Computed values

rev-vdW-DF2 gives InS (P63/mmc) a volume of 27 Å³ per atom. In the lab, InS (Pnnm) shows a volume of 23.29 Å³/atom (diffraction). HSE06 hybrid DFT predicts that Hf6MoSi (Pm-3) has a volume of 20 Å³ per atom. DFT (PBEsol) gives Ag₈V (I4/mmm, No. 139) (spin polarisation off) a volume of 16 Å³ per atom. r2SCAN meta-GGA predicts that PbCuLa (P6₃mc, No. 186) has a volume of 25 Å³ per atom. PET-OMat-S (machine-learned potential) predicts that Ir₄Fe₁₁Mn (Pm3̄m, No. 221) has a volume of 13 Å³ per atom. r2SCAN+rVV10 gives CuSiS₂Se (C2/m, No. 12) (under biaxial strain of +3.6% in the (001) plane) a volume of 21 Å³ per atom. r2SCAN meta-GGA predicts that ZnHg₃Cd₂S₆ (Cm, No. 8) (under an applied pressure of 2 GPa) has a volume of 24 Å³ per atom. DFT (PBEsol) predicts that GaInRb₂As₂O (Cm, No. 8) (under an applied pressure of 2 GPa) has a volume of 24 Å³ per atom. GFN1-xTB (tight binding) predicts that Nb₃Se₄ (P6₃/m, No. 176) has a volume of 20 Å³ per atom. In experiments on Nb3Se4 (P63/m), the volume is 21.48 Å³/atom (diffraction). LDA+SOC gives Hf3Co6B3Si2Ge (Fmm2) (-2.25% biaxial strain in the (001) plane) a volume of 11 Å³ per atom. DFT (PBEsol) gives monoclinic AgCNS a volume of 17 Å³ per atom. Experiment gives it a volume of 17.71 Å³/atom (diffraction). rev-vdW-DF2 gives GaTlSSe (P3m1, No. 156) ([11̄00] axis strained uniaxially by +0.75%) a volume of 26 Å³ per atom. PET-OMat-S (machine-learned potential) gives Sn5STe4 (R-3m) (at 8 GPa) a volume of 27 Å³ per atom. SevenNet-l3i5 (machine-learned potential) predicts that Zn₇Ir (Fm3̄m, No. 225) has a volume of 15 Å³ per atom. PET-OMAD-S (machine-learned potential) predicts that B₅P₂AsSb₂ (R3m, No. 160) (R3m chemical order, 0% hetero-pairs) has a volume of 14 Å³ per atom. DFT (PBEsol) gives Ga₆PAs₅ (C2, No. 5) ([100] axis strained uniaxially by +2%) a volume of 22 Å³ per atom. rVV10 gives C₆Cl₂N₂S₄ (P2₁/c, No. 14) (under biaxial strain of +1.2% in the (001) plane) a volume of 17 Å³ per atom. In experiments on unstrained C6Cl2N2S4 (P21/c), the volume is 16.90 Å³/atom (293 K, diffraction). DFT (PBEsol) predicts that MnB4 (Pnnm) has a volume of 7 Å³ per atom. When MnB4 (C2/m) is measured, the volume is 7.33 Å³/atom (diffraction). HSE06 hybrid DFT gives Ta₂Li₂SeTe₃ (P3m1, No. 156) a volume of 21 Å³ per atom. SevenNet-l3i5 (machine-learned potential) gives Co2PtCu4 (Imm2) a volume of 12 Å³ per atom. r2SCAN meta-GGA predicts that α-WB (I4₁/amd, No. 141) (under biaxial strain of +1% in the (110) plane) has a volume of 11 Å³ per atom. When unstrained WB (I41/amd) is measured, the volume is 10.27 Å³/atom (diffraction). DFT (PBEsol) gives Co₄Rh (I4/m, No. 87) a volume of 11 Å³ per atom. HSE06 hybrid DFT predicts that NiRu₃W₂ (Cm, No. 8) (under biaxial strain of -2.4% in the (100) plane) has a volume of 14 Å³ per atom. DFT-LDA gives Al2GaP2As (Imm2) a volume of 21 Å³ per atom. DFT (PBEsol) gives Sn₂Nb (I4/mmm, No. 139) a volume of 20 Å³ per atom. In experiments on Sn2Nb (Fddd), the volume is 22.19 Å³/atom (diffraction). LAK predicts that NiRu₃ (Pmm2, No. 25) has a volume of 13 Å³ per atom. HSE06 hybrid DFT gives NbMoGa6 (P4/mmm) a volume of 15 Å³ per atom. LDA+U predicts that LiNiO6I (P312) has a volume of 10 Å³ per atom. PET-MAD-S 1.6 (machine-learned potential) predicts that Al₂GaPdIr₂Hf₃ (Amm2, No. 38) has a volume of 17 Å³ per atom. PET-OMAD-S (machine-learned potential) gives CrAgLiO₄ (I4̄, No. 82) a volume of 14 Å³ per atom. r2SCAN meta-GGA gives ScGe₃ (P6₃/mmc, No. 194) a volume of 18 Å³ per atom. HSE06 hybrid DFT predicts that Bi₃Ag₄Ca₄Sb (I4mm, No. 107) has a volume of 27 Å³ per atom.